Computed values

HSE06 run on Ba8HfTi7O24 [I4mm] finished: theoretical energy band gap = 3.34 eV
HSE06 run on Cu2GaS3 [Cc] finished: theoretical energy band gap = 0.00 eV
PBEsol run on NiGaAl [F-43m] finished: theoretical energy band gap = 0.00 eV
MS2 run on Zr63Na [Im-3m] finished: theoretical energy band gap = 0.00 eV
DD-r2SCANH with spin-orbit coupling run on GaO [Pbca] finished: theoretical energy band gap = 4.08 eV
HSE06 run on ordered SnSe0.5S0.5 [Pmn2_1] finished: theoretical energy band gap = 1.04 eV
HSE06 run on sodium fluoride [F-43m] finished: theoretical energy band gap = 7.66 eV; vs experiment: NaF (Fm-3m): optical gap = 10.71 eV
HSE06+D3 run on GaN5O14 [I-4] finished: theoretical energy band gap = 3.84 eV
HSE06 run on GdBiTe3 [R3m] finished: theoretical energy band gap = 1.42 eV
HSE06 run on GdFeO3-type VTbO3 (remark: 4f levels left out) finished: theoretical energy band gap = 2.79 eV
HSE06 run on Ga16MoSi15O48 [P312] finished: theoretical energy band gap = 2.15 eV
HSE06+D3 run on Bi2Ca2Se5 [P-3m1] finished: theoretical energy band gap = 1.28 eV
HSE06 run on Sr2ZnWO6 [I4/m] finished: theoretical energy band gap = 4.71 eV
HSE06 run on BiSeS5 [P1] finished: theoretical energy band gap = 1.96 eV
r2SCANh run on VCaSi2O6 [C2/c] finished: theoretical energy band gap = 3.07 eV
HSEsol run on Zn8Ge8Sb15S [C2] finished: theoretical energy band gap = 0.00 eV
HSE06 run on Cu2AgSbS4 [I-42m] finished: theoretical energy band gap = 0.97 eV
HSEsol run on Cd8Al8Sb7PTe8 [P1] finished: theoretical energy band gap = 1.76 eV
GW (G0W0 from r2SCAN) run on α-quartz silica, start: r²SCAN finished: theoretical energy band gap = 9.75 eV; vs experiment: band gap = 9.0 eV (quartz, approximate)
HSE06 run on Sr10O(PO4)6 [P3] finished: theoretical energy band gap = 4.28 eV
r2SCAN+D4 run on Hg2SiO4 [Pbcn] finished: theoretical energy band gap = 2.53 eV
r2SCAN run on Ni4YSi [Cmmm] finished: theoretical energy band gap = 0.00 eV
r2SCAN+rVV10 run on B3 aluminum arsenide finished: theoretical energy band gap = 1.75 eV; vs experiment: band gap = 2.16 eV
r2SCAN run on GaZnAgS3 [I-42d] finished: theoretical energy band gap = 1.67 eV
r2SCAN run on NiWB [Pnma] finished: theoretical energy band gap = 0.00 eV
GW (G0W0 from r2SCAN) run on A-type dysprosium oxide, start: r²SCAN (remark: 4f levels left out) finished: theoretical energy band gap = 6.38 eV; vs experiment: Dy2O3 (Ia-3): band gap = 5.0 eV
r2SCAN+rVV10 run on InYb2Ge2 [P4/mbm] finished: theoretical energy band gap = 0.00 eV
HSE06 run on ThCu2Sr2S5 [C2/m] finished: theoretical energy band gap = 1.90 eV
r2SCAN run on AlCaGe2 [P-3m1] finished: theoretical energy band gap = 0.00 eV
HSE06 run on MoTi7S24 [Cm] finished: theoretical energy band gap = 0.88 eV
r2SCAN run on AuNa2As [Cmcm] finished: theoretical energy band gap = 0.57 eV
G0W0 with spin-orbit coupling run on Ti2PbBaO6 [Amm2] finished: theoretical energy band gap = 3.63 eV